Simulation summary

Calculations on Ir3CeSi2 (P6/mmm) with r2SCAN yield a volume per atom of 16.6 Å³/atom. Measurements on Ir3CeSi2 (Imma) find a volume of 16.33 Å³/atom (diffraction).
With r²SCAN+rVV10, we obtain for IrCrTe (Amm2) a volume per atom of 20.6 Å³/atom.
Calculations on C14H12O2Se (C2/c) with r²SCAN+rVV10 yield a volume per atom of 9.7 Å³/atom.
With r2SCAN, we obtain for IrNi2Zr (Pmmn) a volume per atom of 14.0 Å³/atom.
Calculations on wurtzite MgO with r2SCAN yield a volume per atom of 11.8 Å³/atom. As measured, MgO (Fm-3m) has a volume of 9.28 Å³/atom (77 K, diffraction).
Calculations on GaIr4La2P3 (P-4m2) with r2SCAN yield a volume per atom of 17.3 Å³/atom.
Calculations on OsReV6 (P4/mmm) with r2SCAN yield a volume per atom of 13.3 Å³/atom.
With r2SCAN, we obtain for Al3Ni2Ti3 (P-62m) a volume per atom of 14.7 Å³/atom.